We ran HSE06 hybrid DFT on BeZn3S2Se2 in Cmm2, orthorhombic (-1% isotropic strain within the (001) plane) and found that its computed smallest direct gap is 3.283 eV.
When CaCdAsH in P63mc, hexagonal (uniaxial strain ∥ [11-20]: +1%) is calculated with HSE06 hybrid DFT, the computed smallest direct gap is 1.859 eV, the strain energy E_s is 0.514 meV per atom and the uniaxial normal stress (compression negative) is 0.828 GPa.
When CaZn2As2 in P-3m1, trigonal is calculated with PBE0, the computed smallest direct gap is 1.864 eV.
When CuAl3As2Se2 in P-4m2, tetragonal is calculated with HSE06 hybrid DFT, the computed smallest direct gap is 2.071 eV.
When unstrained Sb2S3 (Pnma) is measured, the smallest direct gap is 1.72 eV (single crystal, optical absorption). When antimony trisulfide in P21/c, monoclinic (+1.6% isotropic strain within the (010) plane) is calculated with HISS+SOC, the computed smallest direct gap is 2.655 eV.
We ran HSE06 hybrid DFT on NaLiSrBr4 in Cm, monoclinic (2 GPa) and found that its computed smallest direct gap is 5.558 eV.
We ran B3LYP on ZrGe2C3 in Imm2 and found that its computed smallest direct gap is 2.134 eV.
We ran DD-r2SCANH on MgHgO2 in R-3m, rhombohedral and found that its computed smallest direct gap is 4.284 eV.
We ran HSE06 hybrid DFT on Ca4AsP11 in P1 and found that its computed smallest direct gap is 1.989 eV.
When RbLiMgSe2 in I-4m2, tetragonal is calculated with HSE06 hybrid DFT, the computed smallest direct gap is 3.643 eV.
We ran WC on CsCaTlF4 in I4mm, tetragonal and found that its computed smallest direct gap is 4.372 eV.
Experiment gives unstrained TaNO (C2/m) a smallest direct gap of 2.59 eV (powder, optical). We ran DD-r2SCANH on γ-TaNO (-1.2% isotropic strain within the (100) plane) and found that its computed smallest direct gap is 3.864 eV.
When unstrained MgSnN2 (alloy, Fm-3m) is measured, the band gap is 2.3 eV. When magnesium tin nitride in Cm, monoclinic (in the unit cell of MgGeN2) is calculated with DFT (PBEsol), the computed smallest direct gap is 0.993 eV.
We ran HSEsol on ScInW2N6 in Pm (-2% biaxial strain in the (100) plane) and found that its computed smallest direct gap is 2.524 eV, its strain energy E_s is 8.221 meV per atom and its avg. in-plane stress (+ = tension) is -4.742 GPa.
When Ba4Zr3O10 in I4/mmm, tetragonal is calculated with r2SCAN meta-GGA, the computed smallest direct gap is 3.869 eV.
When Mg4S3Te in Cm, monoclinic is calculated with HSE12s, the computed smallest direct gap is 2.830 eV.
We ran DFT-LDA on Zr3TiO8 in P-43m, cubic (-0.8% isotropic strain within the (001) plane) and found that its computed smallest direct gap is 3.344 eV.
When WSTe in R3m, rhombohedral is calculated with RS-DDH, the computed smallest direct gap is 1.911 eV.
We ran HISS+SOC on Pb4Se3Te in R3m, rhombohedral and found that its computed smallest direct gap is 1.621 eV.
We ran HSE06 hybrid DFT on Zn4SeS2Te in I-4 (-1% biaxial strain in the (100) plane) and found that its computed smallest direct gap is 2.564 eV.
When tetragonal barium peroxide in I4/mmm, tetragonal (uniaxial strain ∥ [100]: -2%) is calculated with WC, the computed smallest direct gap is 2.092 eV.
We ran HSE06 hybrid DFT on ScTiNO2 in I212121, orthorhombic (in the unit cell of YTiNO2) and found that its computed smallest direct gap is 2.962 eV.
As measured, Sb2Se3 (Pnma) has a smallest direct gap of 1.17 eV (orthorhombic, 298 K). When orthorhombic Sb2Se3 in Pnma is calculated with evGW0@r2SCAN, the computed smallest direct gap is 1.440 eV.
When hexagonal antiperovskite Ba3NSb in P63/mmc is calculated with r2SCAN meta-GGA, the computed smallest direct gap is 1.126 eV.